1. AgCuMg [#74]: PET-MAD-S 1.6 (machine-learned potential) wavenumber of the lowest-lying optical phonon at the Brillouin zone centre (negative if imaginary) 23.18 cm-1
2. C$_2$TaZr [#123]: PW91 near-Fermi-level density of states (DOS, window half-width ≈ 0.2 eV) 0.288 states/eV per atom, average Fermi velocity 7.451 10⁵ m/s
3. CaCdH$_2$Sn [#156], in the SrCdSnH$_2$ lattice: DFT (PBEsol) theoretical electronic band gap 0.0 eV
4. Cd7S2Se5 [Immm]: PET-MAD-S 1.6 (machine-learned potential) formation energy -0.7 eV/atom
5. C$_2$SiZr [#186], -3% (0001) biaxial strain, out-of-plane dimension fixed: GLLB-SC hole effective mass (harmonic mean over directions) 0.659 m_0
6. Ge$_2$Sn [#139]: DFT (LDA) V/N 21 Å^3/atom
7. wurtzite SiGe [P63mc], +1.5% biaxial strain in the (0001) plane: SCAN m$_e$* 0.14 m_0
8. AsNbPTa [#44], -1.5% equibiaxial strain in (001): DFT (PBE) (remark: doubtful: the average over energy may be far from the value at the Fermi level itself, and can even change the other way) near-Fermi-level density of states (DOS, window half-width ≈ 0.2 eV) 0.166 states/eV per atom
9. Mg2Pb3Se5 [I4/mmm], +0.8% uniaxial strain along [100]: optB88-vdW m$_e$* 0.21 m_0
10. Si$_2$TiV [#47]: PET-MAD-S 1.6 (machine-learned potential) Voigt–Reuss–Hill shear modulus 69.84 GPa, aggregate Young's modulus Y (VRH) 181.0 GPa, Poisson's ratio (Voigt–Reuss–Hill average) 0.296, polycrystalline longitudinal sound velocity 7.129 km s⁻¹, transverse acoustic velocity v$_T$ in polycrystalline form 3.839 km s⁻¹, θ$_D$ from the mean sound velocity 534.9 K
11. Al$_3$As$_2$P [#44]: DFT (LDA) formation energy -0.5 eV/atom
12. InGa2AlP4 [Cm], -2% biaxial strain in the (010) plane: DFT (PBE) V/N 22 Å^3/atom
13. Al$_4$AuMn [#97], -0.75% uniaxial deformation along [001]: DFT (PBE) avg. transverse strain ε$_T$ 0.249 %
14. CaF$_2$ [#225]: r2SCAN+rVV10 (remark: without LO-TO splitting) highest phonon wavenumber at q = 0 (without LO–TO splitting) 334 cm-1 [experiment: highest zone-centre phonon 320 cm⁻¹ (fluorite, Raman spectroscopy)]
15. HfN$_4$Ti$_3$ [#65]: DFT (PBEsol) V/N 10 Å^3/atom
16. beta-N$_4$Si$_3$, starting from the P63 structure: DFT (PBEsol) energy per atom referenced to the P63/m structure -0.02 meV/atom
17. Ti [P6/mmm], -1.6% biaxial strain in the (11-20) plane: DFT (LDA) (remark: without LO-TO splitting) highest phonon wavenumber at q = 0 (without LO–TO splitting) 229 cm-1
18. CGeHfSn [#156]: DFT (r2SCAN) formation energy 0.4 eV/atom
19. NbO$_8$Ti$_3$ [#25], shear strain of +6.75% between the [010] and [100] directions: MACE-MPA-0 (machine-learned potential) strain energy 6.060 meV/atom, shear stress 1.608 GPa
20. AsF$_6$Na [#225]: r2SCANh theoretical minimum direct band gap 6.974 eV
21. Sb [#123]: WC near-Fermi-level density of states (DOS, window half-width ≈ 0.4 eV) 0.544 states/eV per atom
22. Al$_2$As$_5$B$_3$ [#160]: DFT (r2SCAN) m$_e$* 0.36 m_0
23. FeRuTa$_2$ [#123], in the V$_2$RuFe lattice: DFT (PBE) net magnetization 0.3 μ_B/atom
24. AlBa$_2$O$_6$Ta [#123]: DFT (PBE) (remark: doubtful) m$_e$* 0.43 m_0
25. C$_5$W$_6$ [#12], +0.5% uniaxial deformation along [100]: DFT (LDA) V/N 11 Å^3/atom
26. LaRhPb3 [I4mm]: DFT (PBEsol) near-Fermi-level density of states (DOS, window half-width ≈ 0.2 eV) 0.378 states/eV per atom, directionally averaged bare plasma frequency 3.121 eV, basal-plane Drude plasma energy ħω_p 3.130 eV, unscreened plasma frequency along c 3.103 eV, ρ × λ (directional average) 26.48 10⁻¹⁶ Ω m², bulk resistivity × MFP, basal plane 27.02 10⁻¹⁶ Ω m²
27. Cu2GaAlO4 [P-3m1], -3% biaxial strain in the (0001) plane, other dimensions held: WC theoretical electronic band gap 1.5 eV [experiment: unstrained CuAl0.5Ga0.5O2 (alloy, R-3m): band gap 2.84 eV (optical absorption)]
28. C$_2$TaTi [#166], +3% (0001) biaxial strain, out-of-plane dimension fixed: PET-OMat-S (machine-learned potential) strain energy 37.85 meV/atom, ⟨σ$_∥$⟩ (tension positive) 17.77 GPa
29. O$_2$Ti [#154], +1.6% uniaxial deformation along [1-100]: PET-MAD-S 1.6 (machine-learned potential) strain energy 0.636 meV/atom, uniaxial normal stress (compression negative) 0.621 GPa
30. CoNiPt$_2$Si$_4$ [#6]: DFT (PBE) V/N 14 Å^3/atom
31. GeHf$_2$O$_8$Si [#119]: DFT (PBE) V/N 11 Å^3/atom
32. GeHf5N8 [I-4]: DFT (r2SCAN) m$_e$* 0.95 m_0